## BiFeInTe₄ [P1̄, No. 2]
r2SCAN+rVV10 results
net magnetic moment μ: 0.00 Bohr magnetons per atom

## InCrMo₂O₆ [R3, No. 146]
r2SCANh results
V/N: 11.3 Å³ per atom

## Ca₂BeO₃ [Cmcm, No. 63]
hybrid DFT (HSE06) results
calculated minimum direct band gap: 5.15 eV

## Sc₆Ni₃P₄S₂ [Cmcm, No. 63]
DFT (r2SCAN) results
ρ: 4.36 g/cc
energy above the convex hull of competing phases: 2 meV/atom
atomization energy per atom: 5.41 eV/atom
N(E_F): 0.41 per eV per atom

## Hf₂Ga₂N [P1, No. 1]
DFT (r2SCAN) results
energy above the convex hull of competing phases: 64 meV/atom
atomization energy per atom: 5.64 eV/atom
N(E_F): 0.29 per eV per atom

## Cu2RuO5 [Cc]
DFT (r2SCAN) results
V/N: 10.2 Å³ per atom

## ZrSe₂S [Pnma, No. 62], (100) slab
r2SCAN+rVV10 results
γ_surf: 0.18 J m⁻²

## Au₂SbO₃ [P1̄, No. 2]
r2SCAN+rVV10 results
formation energy: -0.82 eV/atom

## InSiPS2 [P222]
DFT (r2SCAN) results
ρ: 3.07 g/cc
energy above the convex hull of competing phases: 25 meV/atom
atomization energy per atom: 3.85 eV/atom

## Tl₂BaTe₂O₈ [R3̄m, No. 166]
DFT (r2SCAN) results
formation energy: -1.34 eV/atom

## CoThCl6 [P42/mcm]
r2SCAN+U+rVV10 results
V/N: 31.9 Å³ per atom

## SrTiO₃ [C2/c, No. 15]
DFT (r2SCAN) results
net magnetic moment μ: 0.00 Bohr magnetons per atom

## SrCoSb2S5 [P212121]
DFT (r2SCAN) results
formation energy: -0.79 eV/atom

## Fe₇GaAl₄ [P3̄m1, No. 164]
DFT (r2SCAN) results
ρ: 6.27 g/cc
energy above the convex hull of competing phases: 48 meV/atom
atomization energy per atom: 4.33 eV/atom
N(E_F): 0.66 per eV per atom

## YBiO₄ [P2₁/c, No. 14]
DFT (r2SCAN) results
V/N: 14.3 Å³ per atom

## CuMn₃O₄ [C2/m, No. 12]
r2SCAN+U results
incompressibility: 135 GPa

## Hf₃O [R3̄c, No. 167]
DFT (r2SCAN) results
formation energy: -1.46 eV/atom

## PtGaAlO5 [P2/m]
DFT (r2SCAN) results
V/N: 10.8 Å³ per atom

## V₅O₆ [P1̄, No. 2]
DFT (r2SCAN) results
net magnetic moment μ: 0.00 Bohr magnetons per atom

## Th₄AuAs₃ [Pm3̄m, No. 221]
hybrid DFT (HSE06) results
calculated band-gap energy: 0.00 eV

## NiPd3Cu2 [P-3m1]
DFT (r2SCAN) results
remark: the magnetic order is undecided
net magnetic moment μ: 0.26 Bohr magnetons per atom

## Ga₂SiO₃ [P2₁, No. 4]
DFT (r2SCAN) results
ρ: 4.11 g/cc
energy above the convex hull of competing phases: 69 meV/atom
atomization energy per atom: 5.18 eV/atom
N(E_F): 0.04 per eV per atom

## V₂AgAl [Pmma, No. 51]
DFT (r2SCAN) results
V/N: 15.1 Å³ per atom

## CuSe [F4̄3m, No. 216]
r2SCAN+rVV10 results
V/N: 19.9 Å³ per atom
expt.: CuSe (P63/mmc): volume = 19.31 Å³/atom (diffraction)

## Ga2O2(SeO3) [Pbcm]
r2SCAN+rVV10 results
ρ: 4.53 g/cc
energy above the convex hull of competing phases: 66 meV/atom
atomization energy per atom: 4.44 eV/atom

## PdTiO₂ [R3̄m, No. 166]
r2SCAN+U results
formation energy: -2.15 eV/atom

## Ti₇Co₆Cu₂Sb₈ [Imm2, No. 44]
DFT (r2SCAN) results
formation energy: -0.53 eV/atom

## Zr₂Fe₅SnB₂ [P4/mbm, No. 127]
DFT (r2SCAN) results
net magnetic moment μ: 0.00 Bohr magnetons per atom

## NbCo2 [I4/mmm]
r2SCAN+rVV10 results
formation energy: -0.04 eV/atom
expt.: NbCo2 (Fd-3m): formation enthalpy = -13.7 kcal/mol (298 K)

## YRhGaSb₃ [Cmcm, No. 63]
r2SCAN+rVV10 results
calculated band-gap energy: 0.00 eV

## HgAuTe2 [R-3m]
DFT (r2SCAN) results
formation energy: -0.04 eV/atom

## LaFeSnO₅ [P2₁/c, No. 14]
r2SCAN+U+rVV10 results
formation energy: -2.39 eV/atom